First-principles data

Task: estimate the DFT (LDA) result for fcc Zr.
Answer: volume 21.6 Å³ per atom
Experimentally, Zr (Im-3m) has a volume of 23.72 Å³/atom (diffraction).

Q: What does DFT (LDA) give for rock-salt CaSe (space group Fm-3m)?
A: The volume is 24.6 Å³ per atom.

Q: What does revPBE give for cadmoselite (CdSe) (under 2 GPa pressure)?
A: The volume is 29.2 Å³ per atom.
As measured, CdSe (P63mc) at ambient pressure has a volume of 28.05 Å³/atom (diffraction).

Q: What does DFT-PBE give for B11 AuTi (space group No. 129)?
A: The volume is 17.1 Å³ per atom.
As measured, AuTi (Pm-3m) has a volume of 17.23 Å³/atom (diffraction).

Task: estimate the DFT (LDA) result for IrO2 (space group No. 136).
Answer: volume 10.3 Å³ per atom
Measurements on it find a volume of 10.68 Å³/atom (diffraction).

Task: estimate the SevenNet-l3i5 (machine-learned potential) result for rock-salt CaS (under 1 GPa pressure).
Answer: volume 23.0 Å³ per atom
As measured, CaS (Fm-3m) at ambient pressure has a volume of 23.03 Å³/atom (diffraction).

Q: What does DFT (LDA) give for C40 VSi2 (space group P6422)?
A: The volume is 12.2 Å³ per atom.
When VSi2 (P6422) is measured, the volume is 12.82 Å³/atom (diffraction).

Q: What does DFT-r2SCAN give for C15 HfZn2?
A: The volume is 16.1 Å³ per atom.
When it is measured, the volume is 16.34 Å³/atom (diffraction).

Task: estimate the DFT-PBEsol result for Mg2N2Sr (space group No. 164) (ε_biax = -0.8% in the (0001) plane).
Answer: volume 14.1 Å³ per atom

Task: estimate the DFT-PBE result for AlBP2 (space group No. 115) (ε_biax = -2.25% in the (110) plane).
Answer: volume 15.6 Å³ per atom

Q: What does DFT-PBEsol give for AlSb (space group F-43m) (+1.5% biaxial strain in the (001) plane)?
A: The volume is 29.6 Å³ per atom.
In the lab, unstrained AlSb (F-43m) shows a volume of 28.86 Å³/atom (diffraction).

Q: What does MEAM (force field) give for Ti (space group No. 191) (ε_biax = -1.5% in the (0001) plane)?
A: The volume is 17.4 Å³ per atom.
In the lab, unstrained Ti (P63/mmc) shows a volume of 17.66 Å³/atom (diffraction).

Task: estimate the DFT-PBEsol result for purple plague (Al2Au) (space group No. 225).
Answer: volume 18.0 Å³ per atom
As measured, it has a volume of 18.00 Å³/atom (diffraction).

Task: estimate the DFT-PBEsol result for Ge3Si (space group P3m1) (-1.5% biaxial strain in the (0001) plane).
Answer: volume 21.4 Å³ per atom

Q: What does DFT-PBE give for ScInN2 (space group P4/mmm)?
A: The volume is 12.2 Å³ per atom.

Q: What does DFT (LDA) give for CdHf2 (space group No. 139)?
A: The volume is 20.2 Å³ per atom.